Volume: calculated and measured

### lacroixite (NaAl(PO4)F)
| source | value | notes |
|---|---|---|
| expt. | 10.22 Å³/atom | diffraction |
| r²SCAN | 10.24 Å³/atom | calculated |
| r²SCAN+rVV10 | 10.13 Å³/atom | calculated |

### KC2HO2N10·H2O (P21/c)
| source | value | notes |
|---|---|---|
| expt. | 11.70 Å³/atom | 170 K, diffraction |
| r²SCAN | 11.89 Å³/atom | calculated |
| r²SCAN+rVV10 | 11.23 Å³/atom | calculated |

### C8H16 (P21/c)
| source | value | notes |
|---|---|---|
| expt. | 7.93 Å³/atom | 150 K, diffraction |
| r²SCAN+rVV10 | 7.3 Å³/atom | calculated |

### Mn2VO4(OH) (Pnma)
| source | value | notes |
|---|---|---|
| expt. | 11.62 Å³/atom | 293 K, diffraction |
| r²SCAN+U | 11.55 Å³/atom | calculated |

### YbCd4O(BO3)3 (Cm)
| source | value | notes |
|---|---|---|
| expt. | 11.80 Å³/atom | 293 K, diffraction |
| r²SCAN | 11.77 Å³/atom | calculated |

### Fe4N (P-43m)
| source | value | notes |
|---|---|---|
| expt. | 10.89 Å³/atom | diffraction |
| PET-OMat-S (machine-learned potential) | 10.94 Å³/atom | calculated |
| PBEsol | 10.45 Å³/atom | calculated |
| PBE | 11.32 Å³/atom | calculated |
| MACE-MPA-0 (machine-learned potential) | 10.92 Å³/atom | calculated |
| LDA | 9.577 Å³/atom | calculated |

### NdIr2 (Fd-3m)
| source | value | notes |
|---|---|---|
| expt. | 18.33 Å³/atom | diffraction |
| PBEsol | 18.23 Å³/atom | calculated |
| r²SCAN | 18.64 Å³/atom | calculated |
| PBE0 | 18.46 Å³/atom | calculated |
| PBE | 18.96 Å³/atom | calculated |
| HSE06 | 18.36 Å³/atom | calculated |

### MoNCl3 (P-1)
| source | value | notes |
|---|---|---|
| expt. | 24.49 Å³/atom | diffraction |
| r²SCAN+rVV10 | 24.48 Å³/atom | calculated |
| r²SCAN+D4 | 24.98 Å³/atom | calculated |
| rVV10 | 24.64 Å³/atom | calculated |
| r²SCAN | 26.31 Å³/atom | calculated |

### Ba2Ho(BO3)2Cl (P21/m)
| source | value | notes |
|---|---|---|
| expt. | 15.98 Å³/atom | diffraction |
| r²SCAN+rVV10 | 15.66 Å³/atom | calculated |
| r²SCAN | 15.88 Å³/atom | calculated |

### Sr2Pb3 (P4/mbm)
| source | value | notes |
|---|---|---|
| expt. | 34.18 Å³/atom | 293 K, diffraction |
| r²SCAN | 34.92 Å³/atom | calculated |
| PBE | 35.72 Å³/atom | calculated |
| optB88-vdW | 36.39 Å³/atom | calculated |
| MACE-MPA-0 (machine-learned potential) | 35.71 Å³/atom | calculated |

### ferroelectric LiNbO3 (R3c)
| source | value | notes |
|---|---|---|
| expt. | 10.62 Å³/atom | 293 K, diffraction |
| expt. | 10.61 Å³/atom | 293 K, diffraction |
| expt. | 10.62 Å³/atom | 293 K, diffraction |
| expt. | 10.63 Å³/atom | 293 K, diffraction |
| r²SCAN | 10.58 Å³/atom | calculated |
| PET-OMAD-S+D3(BJ) (machine-learned potential) | 10.23 Å³/atom | calculated |
| PBE | 10.89 Å³/atom | calculated |
| PBE0 | 10.52 Å³/atom | calculated |
| HSE06 | 10.53 Å³/atom | calculated |

### TlInSe2 (I4/mcm)
| source | value | notes |
|---|---|---|
| expt. | 27.77 Å³/atom | diffraction |
| expt. | 27.90 Å³/atom | diffraction |
| LDA | 24.73 Å³/atom | calculated |
| r²SCAN | 28.82 Å³/atom | calculated |
| MACE-MPA-0 (machine-learned potential) | 29.16 Å³/atom | calculated |
| PBE | 29.8 Å³/atom | calculated |
| PET-OMAD-S (machine-learned potential) | 25.99 Å³/atom | calculated |